Relaxed structures from a DFT study of interstitial Cl in ZrSiO4 (I41/amd)

They can include metastable forms and reference structures, such as a clean host or a free molecule. Learned potentials proposed many of the starting structures, and made any amorphous part.

A periodic cell (ClO168Si42Zr42, charge +1), relaxed in r2SCAN:
253
Lattice="-13.2452 0 5.988 -6.6226 -13.2452 0 3.3113 3.3113 14.9701" pbc="T T T"
O -4.534 -8.287 0.309
Si -3.315 -4.962 0.742
O -6.629 -10.347 1.14
O -7.01 -12.77 1.355
O -9.909 -12.808 1.817
O -3.318 -6.187 1.811
O -3.311 -3.749 1.822
Si -6.623 -4.953 2.245
Zr -3.318 -1.658 2.247
Si -6.731 -11.399 2.35
O -7.839 -8.288 2.672
O -5.407 -8.28 2.677
O -5.403 -1.653 2.665
O -1.221 -1.744 2.669
O -12.03 -11.597 3.303
O -7.844 -4.966 3.311
O -5.402 -4.959 3.313
O -7.921 -11.421 3.407
O -5.495 -11.379 3.425
Zr -9.933 -4.983 3.725
Zr -3.317 -4.958 3.744
Si -6.624 -1.657 3.735
Zr -9.972 -11.587 3.759
Si -6.627 -8.265 3.757
O -9.883 -2.896 4.112
O -9.964 -9.504 4.171
O -9.936 -7.069 4.166
O -3.322 -7.053 4.16
O -3.315 -2.874 4.17
O -3.303 -0.437 4.162
O 0.013 -0.438 4.749
O -13.232 -9.514 4.8
O -13.252 -7.082 4.808
O -6.626 -7.036 4.813
O -6.615 -2.878 4.805
O -6.622 -0.44 4.81
O -6.647 -9.458 4.865
Zr -13.222 -11.599 5.221
Si -9.944 -8.287 5.243
Zr -13.254 -5.016 5.217
Zr -6.625 -4.963 5.238
Si -9.915 -1.723 5.231
Si -3.306 -1.653 5.24
Zr -6.648 -11.569 5.288
O -17.69 -11.328 5.537
O -15.268 -11.493 5.611
O -11.159 -11.602 5.671
O -8.728 -11.611 5.698
O -11.161 -4.991 5.666
O -8.719 -4.991 5.657
O -4.535 -4.964 5.663
O -2.098 -4.975 5.664
O -15.348 -8.3 6.308
O -11.165 -8.295 6.313
O -8.728 -8.291 6.318
O -4.54 -8.265 6.318
O -11.114 -1.944 6.303
O -8.694 -1.73 6.306
O -4.528 -1.655 6.308
O -2.091 -1.641 6.317
Si -16.489 -11.439 6.634
Zr -13.248 -8.314 6.733
Zr -6.636 -8.27 6.747
Si -9.934 -5.027 6.726
Si -3.316 -4.968 6.736
Zr -13.273 -1.825 6.748
Zr -6.61 -1.664 6.729
Si -9.948 -11.607 6.755
O -13.284 -3.835 7.134
O -13.25 -10.388 7.167
O -6.622 -10.378 7.18
O -13.251 -6.241 7.161
O -6.63 -6.187 7.161
O -6.628 -3.751 7.162
O -6.642 0.422 7.157
O 0.005 0.43 7.163
Cl -11.794 0.317 7.394
O -9.859 0.403 7.571
O -16.553 -10.381 7.844
O -9.955 -10.387 7.822
O -9.945 -6.234 7.806
O -3.318 -6.186 7.809
O -9.888 -3.832 7.836
O -3.312 -3.747 7.806
O -3.338 0.423 7.825
Si -13.265 -11.61 8.236
Zr -16.562 -8.252 8.232
Zr -9.946 -8.306 8.238
Zr -3.321 -8.277 8.23
Si -13.252 -5.034 8.241
Si -6.625 -4.972 8.235
Zr -9.902 -1.815 8.218
Zr -3.31 -1.661 8.239
Si 0 1.643 8.249
O -14.481 -8.297 8.66
O -12.038 -8.306 8.663
O -7.853 -8.288 8.666
O -5.411 -8.281 8.662
O -12.036 -1.945 8.688
O -7.848 -1.669 8.657
O -5.406 -1.664 8.653
O -1.218 -1.654 8.657
O -14.508 -11.622 9.29
O -12.052 -11.604 9.316
O -14.47 -4.996 9.308
O -12.027 -4.996 9.302
O -7.842 -4.987 9.312
O -5.404 -4.968 9.304
O -1.225 1.642 9.312
O 1.219 1.646 9.322
Si -13.259 -8.301 9.732
Si -6.63 -8.286 9.733
Zr -9.932 -5.012 9.745
Zr -3.311 -4.965 9.724
Si -13.252 -1.729 9.742
Si -6.622 -1.663 9.727
Si 0.004 -1.653 9.726
Zr -3.32 1.643 9.736
Zr -16.567 -11.542 9.792
O -3.322 -7.056 10.15
O -9.998 -0.438 10.066
O -16.559 -9.486 10.174
O -9.943 -9.517 10.163
O -9.944 -7.081 10.159
O -9.897 -2.891 10.154
O -3.313 -2.876 10.153
O -3.317 -0.44 10.157
O -13.269 -9.521 10.804
O -6.628 -9.502 10.81
O -13.253 -7.08 10.803
O -6.626 -7.067 10.808
O -6.629 -2.881 10.799
O -6.628 -0.44 10.795
O 0.008 -0.434 10.801
O -13.297 -2.902 10.857
Si -16.566 -8.257 11.237
Si -9.946 -8.298 11.232
Si -3.319 -8.278 11.21
Zr -13.252 -4.99 11.24
Zr -6.623 -4.973 11.224
Si -3.316 -1.658 11.227
Si -9.948 -1.634 11.192
Zr -6.621 1.642 11.232
Zr 0.002 1.655 11.237
O -15.354 -11.596 11.646
O -11.155 -4.974 11.648
O -8.716 -4.987 11.65
O -4.533 -4.95 11.642
O -2.09 -4.955 11.646
O -17.774 -11.598 11.666
O -4.536 1.648 11.653
O -2.093 1.654 11.653
O 2.097 1.696 11.686
O -15.345 -8.267 12.303
O -11.166 -8.291 12.301
O -8.725 -8.285 12.302
O -4.527 -8.276 12.305
O -4.538 -1.656 12.297
O -2.097 -1.653 12.299
O -11.163 -1.645 12.27
O -8.726 -1.608 12.264
Zr -13.256 -8.292 12.725
Zr -6.643 -8.28 12.722
Si -9.936 -4.97 12.721
Si -3.313 -4.94 12.708
Zr -13.249 -1.666 12.723
Zr -6.633 -1.661 12.715
Zr -0.004 -1.652 12.717
Si -9.937 1.653 12.744
Si -3.313 1.656 12.722
O -13.259 -10.383 13.148
O -13.247 -6.197 13.148
O -6.619 -6.189 13.145
O -6.628 -3.75 13.141
O -6.633 0.43 13.147
O -0.004 0.437 13.147
O -6.618 -10.367 13.161
O -13.242 -3.756 13.161
O -16.557 -10.369 13.803
O -9.938 -10.371 13.793
O -9.939 -6.187 13.794
O -3.328 -6.167 13.773
O -9.932 -3.742 13.781
O -3.309 -3.734 13.795
O -9.932 0.436 13.81
O -3.314 0.439 13.796
Zr -9.941 -8.28 14.218
Zr -3.33 -8.216 14.153
Si -13.245 -4.979 14.224
Si -6.621 -4.967 14.216
Zr -9.936 -1.653 14.206
Zr -3.317 -1.639 14.217
Si -6.632 1.646 14.225
Si -0.003 1.651 14.223
O -14.474 -8.292 14.642
O -12.032 -8.295 14.643
O -7.841 -8.285 14.641
O -5.401 -8.255 14.63
O -12.024 -1.657 14.637
O -7.848 -1.671 14.628
O -5.407 -1.664 14.638
O -1.226 -1.644 14.645
O -14.467 -4.976 15.292
O -12.023 -4.976 15.291
O -7.84 -4.968 15.287
O -5.398 -4.962 15.288
O -7.849 1.649 15.302
O 1.221 1.624 15.294
O -5.409 1.65 15.292
O -1.218 1.658 15.297
Si -13.254 -8.293 15.71
Si -6.622 -8.276 15.713
Zr -9.932 -4.964 15.71
Zr -3.314 -4.924 15.712
Si -6.631 -1.665 15.704
Zr -9.936 1.656 15.738
Zr -3.317 1.66 15.711
O -16.569 -9.498 16.138
O -9.925 -9.499 16.127
O -9.93 -7.059 16.132
O -9.931 -2.873 16.128
O -3.308 -2.863 16.143
O -9.938 -0.431 16.149
O -3.316 -0.427 16.141
O -13.256 -9.507 16.793
O -13.253 -7.067 16.775
O -6.63 -7.056 16.782
O -13.244 -2.872 16.785
O -6.624 -2.882 16.784
O -6.639 -0.444 16.77
Si -9.934 -8.281 17.195
Zr -13.239 -4.958 17.201
Zr -6.626 -4.973 17.213
Si -9.936 -1.66 17.207
Zr -6.624 1.645 17.216
O -11.145 -4.964 17.623
O -8.711 -4.97 17.63
O -4.532 1.671 17.633
O -8.712 1.667 17.669
O -15.352 -8.284 18.277
O -11.15 -8.293 18.262
O -11.153 -1.672 18.283
O -8.719 -1.667 18.285
Zr -13.229 -8.258 18.669
Si -9.931 -4.984 18.699
Si -9.927 1.68 18.747
O -13.202 -6.147 19.079
O -13.251 -3.727 19.137
O -6.649 2.875 19.203
O -9.962 0.424 19.789
O -9.891 2.876 19.869
Si -13.245 -4.959 20.191
O -12.03 -1.665 20.627

A periodic cell (ClO168Si42Zr42, charge +3), relaxed in r2SCAN with forces of up to 0.13 eV/Å left:
253
Lattice="-13.2452 0 5.988 -6.6226 -13.2452 0 3.3113 3.3113 14.9701" pbc="T T T"
O -4.554 -8.181 0.382
Si -3.317 -4.93 0.737
O -6.407 -10.254 1.091
O -6.502 -12.744 1.182
O -10.136 -12.778 1.839
O -3.31 -6.149 1.83
O -3.323 -3.73 1.824
Si -6.613 -4.942 2.245
Zr -3.352 -1.663 2.241
Si -5.322 -10.277 2.252
Cl -7.521 -12.699 2.41
O -7.821 -8.247 2.613
O -1.202 -1.854 2.669
O -5.41 -1.65 2.682
O -5.391 -8.677 2.784
O -7.81 -11.382 3.251
O -7.833 -4.964 3.313
O -5.39 -4.945 3.31
O -12.106 -11.564 3.351
Zr -10.091 -11.546 3.748
Zr -9.93 -4.959 3.737
Si -6.635 -1.649 3.749
Si -6.73 -8.313 3.789
Zr -3.312 -4.92 3.768
O -3.333 -7.074 4.142
O -3.238 -0.408 4.14
O -9.919 -9.487 4.163
O -9.923 -7.058 4.152
O -9.928 -2.875 4.173
O -3.331 -2.846 4.167
O -13.258 -9.512 4.824
O -13.256 -7.087 4.818
O -6.56 -7.061 4.762
O -6.624 -2.868 4.82
O -6.637 -0.424 4.818
O 0.001 -0.442 4.797
O -6.76 -9.52 4.855
Si -9.918 -8.264 5.237
Zr -13.241 -5.015 5.221
Zr -6.624 -4.953 5.229
Si -9.919 -1.653 5.237
Si -3.291 -1.622 5.237
Zr -13.29 -11.594 5.269
Zr -6.591 -11.593 5.311
O -17.828 -11.735 5.637
O -8.711 -11.591 5.61
O -11.166 -11.583 5.663
O -15.37 -11.526 5.724
O -11.155 -4.986 5.658
O -8.712 -4.976 5.656
O -4.533 -4.958 5.652
O -2.102 -4.962 5.654
O -15.359 -8.307 6.337
O -11.142 -8.284 6.299
O -4.541 -8.342 6.268
O -8.7 -8.246 6.308
O -2.075 -1.654 6.307
O -11.142 -1.65 6.314
O -8.712 -1.643 6.325
O -4.523 -1.609 6.292
Si -16.621 -11.698 6.7
Si -9.912 -11.587 6.715
Zr -13.205 -8.299 6.716
Si -9.933 -4.982 6.728
Si -3.318 -4.964 6.733
Zr -13.211 -1.808 6.708
Zr -6.611 -1.656 6.739
Zr -6.616 -8.273 6.758
O -6.626 -6.187 7.135
O -13.218 -3.815 7.139
O -6.633 -3.747 7.149
O -13.242 -10.371 7.171
O -6.602 -10.388 7.17
O -13.26 -6.232 7.162
O -6.638 0.441 7.167
O 0.011 0.436 7.162
O -16.969 -10.358 7.707
O -9.907 -10.367 7.785
O -9.936 -6.196 7.805
O -3.327 -6.193 7.79
O -9.941 -3.757 7.797
O -3.32 -3.74 7.798
O -3.288 0.443 7.789
O -9.915 0.459 7.875
Si -13.226 -11.59 8.242
Zr -9.916 -8.282 8.234
Zr -3.313 -8.279 8.227
Zr -16.413 -8.134 8.234
Si -13.248 -5.019 8.239
Si -6.634 -4.971 8.218
Zr -9.916 -1.696 8.237
Zr -3.305 -1.648 8.229
Si 0.021 1.643 8.256
O -12.007 -8.297 8.648
O -5.406 -8.28 8.644
O -12.025 -1.668 8.642
O -5.404 -1.646 8.647
O -14.428 -8.29 8.653
O -7.832 -8.287 8.652
O -7.843 -1.653 8.663
O -1.216 -1.652 8.662
O -12.012 -11.599 9.311
O -14.469 -11.549 9.294
O -14.476 -4.984 9.298
O -12.029 -4.992 9.303
O -7.855 -4.974 9.291
O -5.417 -4.969 9.285
O -1.204 1.649 9.313
O 1.237 1.644 9.323
O -18.549 -11.372 9.397
Si -13.202 -8.297 9.74
Si -6.617 -8.283 9.732
Zr -9.94 -4.994 9.729
Zr -3.33 -4.957 9.705
Si -13.221 -1.712 9.744
Si -0.001 -1.655 9.741
Si -6.616 -1.65 9.73
Zr -3.284 1.656 9.719
Zr -16.45 -11.69 9.88
O -16.467 -9.517 10.103
O -9.934 -9.506 10.146
O -9.94 -7.073 10.149
O -3.341 -7.049 10.145
O -3.317 -2.864 10.146
O -3.307 -0.425 10.142
O -9.942 -2.9 10.152
O -9.938 -0.477 10.187
O -13.234 -9.515 10.803
O -6.618 -9.499 10.806
O -13.241 -7.072 10.797
O -6.628 -7.061 10.798
O -13.203 -2.9 10.833
O -6.62 -2.869 10.797
O -6.632 -0.423 10.796
O 0.006 -0.437 10.818
Si -16.547 -8.312 11.206
Si -9.945 -8.29 11.223
Si -3.346 -8.266 11.214
Zr -13.244 -4.987 11.238
Zr -6.64 -4.964 11.204
Si -3.312 -1.643 11.216
Zr 0.016 1.656 11.24
Si -9.936 -1.709 11.254
Zr -6.563 1.652 11.254
O -11.162 -4.981 11.65
O -8.726 -4.975 11.647
O -4.558 -4.944 11.614
O -2.11 -4.943 11.633
O -17.738 -11.622 11.703
O -15.307 -11.63 11.699
O -4.506 1.667 11.653
O -2.07 1.666 11.654
O 2.101 1.669 11.677
O -15.34 -8.281 12.286
O -11.164 -8.288 12.298
O -8.727 -8.284 12.291
O -4.552 -8.271 12.314
O -11.155 -1.673 12.317
O -8.711 -1.681 12.31
O -4.531 -1.627 12.292
O -2.096 -1.638 12.297
Zr -13.253 -8.284 12.731
Zr -6.656 -8.274 12.715
Si -9.945 -4.975 12.723
Si -3.343 -4.938 12.67
Zr -13.238 -1.679 12.748
Zr -6.623 -1.659 12.723
Zr 0.001 -1.65 12.725
Si -3.286 1.678 12.724
Si -9.903 1.636 12.787
O -13.258 -6.194 13.146
O -6.641 -6.191 13.139
O -6.649 -3.747 13.136
O -13.238 -10.376 13.155
O -6.617 -10.352 13.164
O -13.255 -3.759 13.157
O -6.598 0.434 13.158
O 0.031 0.446 13.17
O -16.531 -10.374 13.822
O -9.922 -10.357 13.805
O -9.949 -6.191 13.798
O -3.359 -6.148 13.755
O -9.948 -3.756 13.798
O -3.355 -3.715 13.754
O -9.911 0.418 13.84
O -3.303 0.459 13.796
Zr -9.957 -8.271 14.22
Zr -3.354 -8.247 14.175
Si -13.263 -4.979 14.226
Si -6.681 -4.967 14.197
Zr -9.93 -1.669 14.242
Zr -3.311 -1.598 14.198
Si -6.616 1.653 14.232
Si 0.016 1.674 14.233
O -14.48 -8.275 14.643
O -7.86 -8.241 14.617
O -7.835 -1.655 14.648
O -5.388 -1.666 14.65
O -1.225 -1.643 14.644
O -12.043 -8.274 14.65
O -5.39 -8.283 14.736
O -12.026 -1.658 14.658
O -14.483 -4.975 15.293
O -12.048 -4.976 15.303
O -7.874 -4.964 15.295
O -5.451 -4.967 15.267
O -1.212 1.648 15.3
O -7.834 1.651 15.307
O -5.396 1.661 15.302
O 1.233 1.709 15.325
Zr -3.416 -4.856 15.576
Si -13.266 -8.272 15.718
Si -6.686 -8.259 15.726
Zr -9.97 -4.973 15.714
Si -6.615 -1.65 15.716
Zr -3.316 1.674 15.72
Zr -9.922 1.652 15.751
O -16.577 -9.492 16.146
O -9.94 -2.887 16.148
O -3.313 -0.424 16.133
O -9.96 -9.492 16.159
O -9.968 -7.057 16.153
O -3.264 -2.875 16.162
O -9.929 -0.441 16.167
O -13.268 -9.489 16.796
O -13.272 -7.058 16.802
O -6.678 -7.043 16.804
O -13.253 -2.875 16.802
O -6.616 -2.875 16.785
O -6.618 -0.436 16.796
Si -10.003 -8.271 17.222
Zr -13.27 -4.962 17.22
Zr -6.666 -4.946 17.209
Si -9.934 -1.668 17.222
Zr -6.619 1.657 17.216
O -8.732 -4.979 17.646
O -4.533 1.657 17.642
O -11.182 -4.988 17.651
O -8.705 1.673 17.664
O -15.378 -8.26 18.285
O -11.206 -8.274 18.312
O -11.149 -1.676 18.301
O -8.713 -1.681 18.294
Zr -13.288 -8.278 18.693
Si -9.958 -4.99 18.709
Si -9.926 1.671 18.732
O -6.597 2.883 19.142
O -13.328 -6.195 19.183
O -13.25 -3.745 19.154
O -9.922 0.423 19.788
O -9.935 2.871 19.834
Si -13.287 -4.956 20.232
O -12.02 -1.649 20.646

A periodic cell (ClO168Si42Zr42, charge +5), relaxed in r2SCAN:
253
Lattice="-13.2452 0 5.988 -6.6226 -13.2452 0 3.3113 3.3113 14.9701" pbc="T T T"
O -4.562 -8.201 0.387
Si -3.32 -4.97 0.734
O -6.41 -10.299 1.073
O -6.856 -12.836 1.469
O -9.825 -12.788 1.788
O -3.312 -6.173 1.837
O -3.33 -3.768 1.827
Si -5.334 -10.277 2.244
Si -6.618 -4.945 2.249
Zr -3.381 -1.762 2.235
Cl -7.78 -12.747 2.605
O -7.839 -8.27 2.614
O -1.204 -1.835 2.65
O -5.408 -1.624 2.683
O -5.412 -8.682 2.772
O -7.912 -11.351 3.062
O -12.106 -11.618 3.325
O -7.837 -4.962 3.317
O -5.393 -4.947 3.313
O -5.363 -11.367 3.407
Zr -9.936 -4.947 3.744
Si -6.641 -1.643 3.749
Zr -10.174 -11.493 3.827
Si -6.741 -8.308 3.784
Zr -3.32 -4.948 3.781
O -3.339 -7.086 4.146
O -3.238 -0.391 4.115
O -9.927 -9.475 4.181
O -9.928 -7.051 4.15
O -9.937 -2.87 4.178
O -3.321 -2.844 4.165
O -0.056 -0.291 4.491
O -13.247 -9.536 4.819
O -6.788 -9.53 4.842
O -13.261 -7.106 4.825
O -6.565 -7.066 4.763
O -6.618 -2.863 4.817
O -6.644 -0.422 4.822
Zr -13.243 -5.038 5.214
Zr -6.632 -4.946 5.228
Si -9.923 -1.649 5.241
Si -3.279 -1.606 5.228
Zr -13.322 -11.606 5.286
Si -9.923 -8.242 5.25
Zr -6.546 -11.535 5.362
O -8.71 -11.585 5.589
O -4.534 -4.96 5.65
O -17.868 -11.781 5.67
O -11.173 -11.57 5.691
O -15.398 -11.535 5.725
O -11.162 -4.988 5.663
O -8.719 -4.978 5.658
O -2.1 -4.958 5.653
O -4.554 -8.354 6.265
O -15.363 -8.331 6.34
O -11.145 -8.281 6.308
O -8.699 -8.236 6.31
O -11.153 -1.635 6.312
O -8.715 -1.644 6.328
O -4.509 -1.595 6.286
O -2.048 -1.617 6.287
Si -16.641 -11.714 6.708
Si -9.894 -11.584 6.728
Zr -13.208 -8.314 6.723
Si -9.938 -4.986 6.732
Si -3.32 -4.96 6.732
Zr -13.217 -1.873 6.7
Zr -6.609 -1.662 6.737
Zr -6.624 -8.252 6.773
O -6.63 -6.183 7.134
O -13.239 -3.845 7.137
O -6.634 -3.745 7.146
O 0.015 0.417 7.128
O -13.258 -10.383 7.171
O -6.589 -10.399 7.185
O -13.266 -6.254 7.172
O -6.652 0.435 7.167
O -16.981 -10.374 7.715
O -9.887 -10.363 7.789
O -9.944 -6.198 7.812
O -3.331 -6.189 7.785
O -9.944 -3.76 7.8
O -3.315 -3.731 7.791
O -3.275 0.442 7.788
O -9.942 0.447 7.884
Si -13.234 -11.599 8.247
Zr -9.922 -8.279 8.243
Zr -3.314 -8.278 8.219
Zr -16.411 -8.153 8.237
Si -13.255 -5.045 8.246
Si -6.639 -4.965 8.218
Zr -9.901 -1.712 8.237
Zr -3.319 -1.643 8.235
Si 0.023 1.611 8.258
O -5.408 -8.277 8.643
O -12.022 -1.731 8.61
O -5.407 -1.645 8.644
O -14.433 -8.305 8.659
O -12.01 -8.313 8.654
O -7.833 -8.289 8.651
O -7.843 -1.657 8.664
O -1.218 -1.668 8.679
O -14.479 -11.558 9.294
O -12.016 -11.604 9.309
O -14.48 -4.978 9.307
O -12.041 -4.984 9.314
O -7.859 -4.972 9.291
O -5.422 -4.968 9.284
O -1.203 1.621 9.308
O 1.238 1.612 9.324
Zr -9.911 -11.587 9.725
Si -13.206 -8.307 9.743
Si -6.619 -8.287 9.729
Zr -9.941 -4.995 9.733
Zr -3.336 -4.95 9.701
Si -13.206 -1.752 9.707
Si -6.618 -1.652 9.732
Si -0.005 -1.668 9.768
Zr -16.453 -11.697 9.873
O -16.491 -9.531 10.102
O -3.34 -7.042 10.133
O -3.328 -2.859 10.144
O -3.311 -0.424 10.143
O -9.93 -9.506 10.153
O -9.943 -7.073 10.156
O -9.959 -2.901 10.159
O -9.963 -0.479 10.185
O -13.238 -9.522 10.81
O -6.62 -9.506 10.802
O -13.246 -7.075 10.795
O -6.634 -7.068 10.798
O -6.625 -2.87 10.8
O -6.639 -0.427 10.799
O 0.005 -0.446 10.832
O -13.206 -2.839 10.871
Si -16.558 -8.324 11.207
Si -9.947 -8.291 11.23
Si -3.347 -8.26 11.191
Zr -13.244 -5.004 11.24
Zr -6.651 -4.962 11.202
Si -3.32 -1.641 11.22
Zr 0.013 1.644 11.246
Si -9.958 -1.707 11.257
Zr -6.564 1.643 11.258
O -8.734 -4.975 11.649
O -4.568 -4.941 11.613
O -2.116 -4.929 11.63
O -17.736 -11.623 11.709
O -15.312 -11.638 11.692
O -11.172 -4.98 11.656
O -4.507 1.665 11.657
O -2.07 1.674 11.655
O 2.095 1.693 11.695
O -15.349 -8.294 12.284
O -11.166 -8.29 12.305
O -8.728 -8.285 12.305
O -4.55 -8.262 12.294
O -8.737 -1.684 12.318
O -11.198 -1.635 12.304
O -4.539 -1.623 12.295
O -2.103 -1.641 12.301
Zr -13.258 -8.299 12.729
Zr -6.663 -8.279 12.687
Si -9.95 -4.974 12.727
Si -3.35 -4.914 12.663
Zr -6.631 -1.662 12.722
Zr -0.007 -1.664 12.735
Si -3.286 1.681 12.726
Zr -13.247 -1.738 12.828
Si -9.892 1.63 12.793
O -13.262 -6.208 13.14
O -6.658 -6.204 13.146
O -6.654 -3.752 13.137
O -13.249 -10.384 13.159
O -6.602 -10.346 13.181
O -13.261 -3.781 13.173
O -6.61 0.428 13.16
O 0.005 0.443 13.172
O -3.351 -6.133 13.741
O -16.534 -10.379 13.824
O -9.922 -10.356 13.81
O -9.944 -6.192 13.804
O -9.965 -3.753 13.799
O -3.367 -3.709 13.762
O -9.913 0.413 13.845
O -3.297 0.464 13.802
Zr -3.332 -8.196 14.11
Zr -9.971 -8.271 14.222
Si -13.268 -5.01 14.237
Si -6.687 -4.971 14.197
Zr -3.32 -1.595 14.199
Si -6.628 1.645 14.236
Si 0.013 1.667 14.234
Zr -9.924 -1.669 14.253
O -14.482 -8.279 14.64
O -7.839 -1.655 14.649
O -1.232 -1.662 14.649
O -12.046 -8.28 14.652
O -7.841 -8.285 14.657
O -5.342 -8.206 14.717
O -12.034 -1.676 14.675
O -5.393 -1.66 14.652
O -14.489 -4.991 15.298
O -12.051 -4.994 15.309
O -7.877 -4.967 15.301
O -5.457 -4.985 15.27
O -7.842 1.645 15.317
O 1.228 1.645 15.327
O -5.406 1.656 15.304
O -1.207 1.673 15.32
Zr -3.42 -4.854 15.577
Si -13.271 -8.279 15.718
Si -6.626 -8.195 15.691
Zr -9.977 -4.97 15.718
Si -6.619 -1.64 15.716
Zr -3.338 1.669 15.717
Zr -9.922 1.652 15.762
O -16.58 -9.49 16.136
O -3.307 -0.426 16.138
O -9.972 -9.498 16.154
O -9.97 -7.061 16.155
O -9.941 -2.887 16.152
O -3.275 -2.884 16.172
O -9.933 -0.44 16.178
O -13.27 -9.494 16.797
O -13.274 -7.066 16.805
O -6.701 -7.056 16.836
O -13.257 -2.889 16.819
O -6.617 -2.868 16.784
O -6.627 -0.432 16.801
Si -10.024 -8.279 17.214
Zr -13.275 -4.972 17.227
Zr -6.68 -4.909 17.207
Si -9.939 -1.671 17.229
Zr -6.627 1.655 17.224
O -4.536 1.657 17.641
O -11.186 -5.001 17.657
O -8.734 -4.988 17.651
O -8.714 1.711 17.689
O -15.381 -8.253 18.274
O -11.209 -8.273 18.32
O -11.154 -1.684 18.308
O -8.717 -1.69 18.3
Zr -13.285 -8.288 18.681
Si -9.962 -5.005 18.713
Si -9.936 1.699 18.756
O -6.594 2.887 19.146
O -13.347 -6.216 19.191
O -13.256 -3.763 19.162
O -9.923 0.423 19.784
O -9.962 2.889 19.894
Si -13.294 -4.974 20.237
O -12.023 -1.668 20.647
